SiH3I in Pmn21 by r²SCAN+D3(BJ) → frequency of the lowest Γ-point optical mode (negative values denote imaginary frequencies) 32.98 cm-1
InAl3P3Sb in P3m1 by LDA → polycrystalline shear wave velocity 3.152 km s⁻¹, elastic-constant Debye temperature TD 366.6 K
CaRhAl4Si2 in P4/mmm by SG4 → density of states within about 0.2 eV of the Fermi energy 0.197 states/eV per atom
Ti2RuSi2 in Immm by PBEsol → formation energy from the elements -0.8 eV atom⁻¹
CsNa2Bi in Pmmn, under 6 GPa pressure by HSE06 → V/N 28 Å^3/atom
ScBiS2 in C2/c, -2.4% uniaxial strain along [010], other dimensions held by rMS-RPBEl → density of states within about 0.2 eV of the Fermi energy 0.120 states/eV per atom
3R-CuAlO2, +2% axial strain in the [0001] direction by HSE06 → calculated direct gap Eg,dir 4.012 eV
FeNbO4 in Pnc2 by PBEsol (remark: not the ground state) → frequency of the lowest Γ-point optical mode (negative values denote imaginary frequencies) 119.8 cm-1
TiIrGe in P63/mmc by PBEsol+DMFT → largest long-lived d-shell local moment in the paramagnetic state 0.159 μB, max. instantaneous d moment 1.584 μB, quasiparticle mass enhancement 1.145
TaNb2Mn in Immm by r²SCAN+rVV10 → density of states within about 0.2 eV of the Fermi energy 0.570 states/eV per atom, ⟨vF⟩ 5.317 10⁵ m/s
Pt4Zn6LiAu in I4/mmm by MACE-MPA-0 (machine-learned potential) → frequency of the lowest Γ-point optical mode (negative values denote imaginary frequencies) 52.39 cm-1
L12 Fe3Ge by SevenNet-l3i5 (machine-learned potential) → frequency of the lowest Γ-point optical mode (negative values denote imaginary frequencies) 122.1 cm-1
rock-salt ZrN in Fm-3m, +1.5% uniaxial strain along [111] by PET-OMAD-S (machine-learned potential) → V/N 12 Å^3/atom; vs observed: unstrained ZrN (Fm-3m): volume 11.99 Å³/atom (diffraction)
MgSiF6 in Fm-3m by SCAN+rVV10 → V/N 12 Å^3/atom
WTe3Se8 in R-3m by rVV10 → density of states within about 0.4 eV of the Fermi energy 0.402 states/eV per atom, polycrystalline shear modulus in the Voigt-Reuss-Hill approximation 13.03 GPa, Young's modulus (Voigt–Reuss–Hill average) 34.38 GPa, elastic tensor component C11 78.20 GPa, elastic tensor component C12 29.30 GPa, elastic tensor component C13 14.65 GPa
EuAg3Ga in I4mm by PET-OMat-S (machine-learned potential) (remark: doubtful: it relaxed to a cell whose proportions differ from the given one's by over 8%) → frequency of the lowest Γ-point optical mode (negative values denote imaginary frequencies) 50.88 cm-1
Sr2SnS4 in P21/m by HSE06 (remark: without LO-TO splitting) → highest-frequency Γ mode without LO–TO splitting 389 cm-1
BaMgB2O5 in C2 by r²SCAN+D3(BJ) (remark: without LO-TO splitting) → highest-frequency Γ mode without LO–TO splitting 1381 cm-1
SrAuCuGe2 in I-4m2, biaxially strained by +1.5% in the (001) plane by HSE12 (remark: without LO-TO splitting) → highest-frequency Γ mode without LO–TO splitting 226 cm-1
BaLuO6I in P312 by BLYP → conduction-band effective mass 0.61 m₀
Ag3PS4 in P-43m by PET-OMAD-S (machine-learned potential) → frequency of the lowest Γ-point optical mode (negative values denote imaginary frequencies) 38.46 cm-1
TaNbPt2Pd8 in C2/m by vdW-DF-cx → calculated band gap 0.0 eV
SrCaMgPAs in Cmc21, under 1 GPa pressure by HSE06 → calculated direct gap Eg,dir 1.980 eV
GaSnSb in P-3m1, -3% axial strain in the [1-100] direction by HSE06 → V/N 31 Å^3/atom